First-principles data

DFT-PBEsol predicts that BN [F-43m] (+2.4% uniaxial strain along [001]) has a VRH shear modulus G of 376.6 GPa, an E_VRH of 840.1 GPa, a strain energy per atom of 7.537 meV/atom, a stress along the uniaxial loading direction (positive for tension) of 17.41 GPa and a polycrystalline Poisson's ratio ν (Hill average) of 0.115. In experiments on BN (cubic, F-43m), the Poisson's ratio is 0.121 (298 K, isotropic aggregate average from single-crystal elastic constants). In experiments on unstrained BN (cubic, F-43m), the Young's modulus is 909 GPa (polycrystal, 298 K). In experiments on unstrained BN (zincblende, F-43m), the shear modulus is 399 GPa (single crystal, Brillouin scattering).

PET-OMAD-S (machine-learned potential) gives TiMo3 [Cmmm, No. 65] a VRH shear modulus G of 67.59 GPa, an E_VRH of 183.1 GPa, a polycrystalline Poisson's ratio ν (Hill average) of 0.354, a polycrystalline longitudinal sound velocity of 5.745 km/s, a transverse acoustic velocity vT in polycrystalline form of 2.728 km/s and an elastic-constant Debye temperature TD of 367.7 K.